DFT results

Within GGA-PBEsol, ordered TiS1.75Te0.25 in R3m, no. 160 is found to have a density of 3.869 g/cm³, a mean distance to the nearest neighbour of 2.411 Å, a lattice constant a of 6.990 Å, a lattice constant c of 16.54 Å and a mean distance from the Ti site to its 6 nearest neighbours of 2.451 Å. Within GGA-PBEsol, PbGe2Si3N8 in Pm, no. 6 is found to have a density of 5.454 g/cm³, a mean distance to the nearest neighbour of 1.794 Å, a lattice constant a of 7.729 Å, a lattice constant b of 3.055 Å, a lattice constant c of 7.945 Å and a β of the conventional cell of 117.0 °. Within r²SCAN, TiS2 in P42/nmc is found to have a density of 3.387 g/cm³, a mean distance to the nearest neighbour of 2.400 Å, a lattice constant a of 4.211 Å, a lattice constant c of 6.192 Å and a mean distance from the S site to its 2 nearest neighbours of 2.400 Å. In the lab, TiS2 (C6, P-3m1) shows a density of 3.27 g/cm³. ordered Hf0.75Ti0.25O2 in P-4m2, no. 115 was studied in GGA-PBEsol, where its density equals 9.306 g/cm³, its mean distance to the nearest neighbour equals 2.018 Å, its lattice constant a equals 3.517 Å, its lattice constant c equals 10.26 Å and its mean distance from the Ti site to its 4 nearest neighbours equals 1.980 Å. PbAs2CSe5 in P3m1, no. 156 was studied in rev-vdW-DF2, where its density equals 6.424 g/cm³, its mean distance to the nearest neighbour equals 2.652 Å, its lattice constant a equals 3.804 Å, its lattice constant c equals 15.76 Å and its mean distance from the Pb site to its 6 nearest neighbours equals 3.024 Å. PrOBr in P4/nmm, no. 129 was studied in GGA-PBE, where its density equals 5.520 g/cm³, its mean distance to the nearest neighbour equals 2.636 Å, its lattice constant a equals 3.976 Å, its lattice constant c equals 9.010 Å and its mean distance from the Br site to its 18 nearest neighbours equals 3.846 Å. Experimentally, it has a = 4.067, c = 7.467 Å (single crystal, 293 K, single-crystal X-ray diffraction). C15 MgZn2 in Fd-3m, no. 227 (starting from the Fd-3m phase) was studied in GGA-PBE, where its density equals 5.135 g/cm³, its mean distance to the nearest neighbour equals 2.758 Å, its lattice constant a equals 7.375 Å and its shortest distance from Zn to another atom equals 2.607 Å. In the lab, MgZn2 (η', distorted Ni2In (B8_2) type, P21/m) shows a density of 4.34 g/cm³ (density from lattice constants, precipitate in Al-Zn-Mg alloy, electron diffraction). Within GGA-PBEsol, Sr2ZrGeO6 in Fm-3m, no. 225 is found to have a density of 5.845 g/cm³, a mean distance to the nearest neighbour of 2.092 Å, a lattice constant a of 7.907 Å and a mean distance from the Ge site to its 6 nearest neighbours of 1.895 Å. PbSi7 in I-42m, no. 121 was studied in r²SCAN, where its density equals 3.810 g/cm³, its mean distance to the nearest neighbour equals 2.389 Å, its lattice constant a equals 5.608 Å, its lattice constant c equals 11.19 Å and its mean distance from the Pb site to its 4 nearest neighbours equals 2.614 Å. wurtzite AlP in P6_3mc, no. 186 was studied in r²SCAN, where its density equals 2.348 g/cm³, its mean distance to the nearest neighbour equals 2.367 Å, its lattice constant a equals 3.862 Å, its lattice constant c equals 6.346 Å and its mean distance from the Al site to its 4 nearest neighbours equals 2.370 Å. In the lab, AlP (zincblende, F-43m) shows a density of 2.424 g/cm³ (calculated from unit cell). AgAlB4C4 in P2/m, no. 10 was studied in GGA-PBE, where its density equals 3.876 g/cm³, its mean distance to the nearest neighbour equals 1.686 Å, its lattice constant a equals 4.718 Å, its lattice constant b equals 2.769 Å, its lattice constant c equals 7.657 Å and its β of the conventional cell equals 104.4 °. Within GGA-PBE, MoRe in Pm-3m, no. 221 (pressurized to 16 GPa) is found to have a density of 15.98 g/cm³, a mean distance to the nearest neighbour of 2.670 Å and a shortest distance from Mo to another atom of 2.670 Å. Within GGA-PBEsol, B2 PdMn (remark: not the ground state) is found to have a density of 9.254 g/cm³, a mean distance to the nearest neighbour of 2.659 Å, a lattice constant a of 3.071 Å and a mean distance from the Mn site to its 8 nearest neighbours of 2.659 Å. In the lab, PdMn (Pm-3m) shows a = 3.15 Å (diffraction). Cu2ZnTiS4 in I-4 was studied in GGA-PBE, where its density equals 3.970 g/cm³, its mean distance to the nearest neighbour equals 2.315 Å, its lattice constant a equals 5.363 Å, its lattice constant c equals 10.72 Å and its mean distance from the Ti site to its 4 nearest neighbours equals 2.308 Å. Within GGA-PBE, ZrMo2Nb2N5 in Imm2 is found to have a density of 8.230 g/cm³, a mean distance to the nearest neighbour of 2.164 Å, a lattice constant a of 3.059 Å, a lattice constant b of 4.367 Å, a lattice constant c of 16.28 Å and a mean distance from the Mo site to its 6 nearest neighbours of 2.225 Å. Zr3Si3N8 in P-6 was studied in r²SCAN, where its density equals 4.095 g/cm³, its mean distance to the nearest neighbour equals 1.831 Å, its lattice constant a equals 8.356 Å, its lattice constant c equals 3.152 Å and its mean distance from the Zr site to its 4 nearest neighbours equals 2.042 Å.